Ag2ZnGeSe4 (I-4, no. 82)
functional: r2SCAN meta-GGA
atomic volume: 25 Å³/atom

ZnIn2SeS3 (P2/m, no. 10)
functional: r²SCAN+rVV10
atomic volume: 24 Å³/atom

CuAl0.875Ga0.125Se2 (I-42d), random alloy
functional: r2SCAN meta-GGA
atomic volume: 22 Å³/atom

GdRu2P2 (I4/mmm, no. 139)
functional: r2SCAN meta-GGA
atomic volume: 16 Å³/atom

Hf(SO4)2·4H2O (Fddd, no. 70)
functional: r²SCAN+rVV10
atomic volume: 9 Å³/atom
experimental value: volume 8.96 Å³/atom (100 K, diffraction)

MgW0.1Mo0.9O4 (P2/c), random alloy
functional: r2SCAN meta-GGA
atomic volume: 11 Å³/atom

AgGaS0.5Se1.5 (I-42d), random alloy
functional: r2SCAN meta-GGA
atomic volume: 24 Å³/atom

CuAlTeSe (I-42d, no. 122), chemically disordered alloy
functional: r²SCAN+rVV10
atomic volume: 24 Å³/atom

AuAsTe4 (C2/m, no. 12)
functional: r²SCAN+rVV10
atomic volume: 27 Å³/atom

Sr4Mn3Ge3O15 (P63/m, no. 176)
functional: r2SCAN meta-GGA
atomic volume: 13 Å³/atom
experimental value: volume 13.28 Å³/atom (293 K, diffraction)

Mo0.067Ga0.933As (F-43m, no. 216), chemically disordered alloy
functional: r2SCAN meta-GGA
atomic volume: 23 Å³/atom

ZnSi0.125Sn0.875P2 (I-42d, no. 122), chemically disordered alloy
functional: r2SCAN meta-GGA
atomic volume: 22 Å³/atom

chalcopyrite silver thioaluminate
functional: r2SCAN meta-GGA
atomic volume: 21 Å³/atom
experimental value: volume 20.80 Å³/atom (diffraction)

La0.5Ca0.5Ni2Ge2 (I4/mmm, no. 139), chemically disordered alloy
functional: r2SCAN meta-GGA
atomic volume: 17 Å³/atom

Cr1.5Mo1.5Ge (Pm-3n, no. 223), chemically disordered alloy
functional: r2SCAN meta-GGA
atomic volume: 14 Å³/atom

Nb0.143Sn0.857Se2 (P-3m1, no. 164), chemically disordered alloy
functional: r²SCAN+rVV10
atomic volume: 26 Å³/atom

SrNi (R-3m, no. 166)
functional: r²SCAN+rVV10
atomic volume: 28 Å³/atom

K2Pt(OH)6 (P-3, no. 147)
functional: r²SCAN+rVV10
atomic volume: 10 Å³/atom

Ba2Ni3O8 (C2/m, no. 12)
functional: r²SCAN+U
atomic volume: 13 Å³/atom

Zr3GeO8 (I-42m, no. 121)
functional: r2SCAN meta-GGA
atomic volume: 11 Å³/atom
experimental value: volume 10.91 Å³/atom (diffraction)

KNbOBr4 (C2, no. 5)
functional: r²SCAN+rVV10
atomic volume: 27 Å³/atom

HfAl4C4 (P-3m1, no. 164)
functional: r2SCAN meta-GGA
atomic volume: 12 Å³/atom

Ag2IrCl6 (R-3, no. 148)
functional: r²SCAN+rVV10
atomic volume: 22 Å³/atom

TlUO3Cl (P21/m, no. 11)
functional: r²SCAN+rVV10
atomic volume: 20 Å³/atom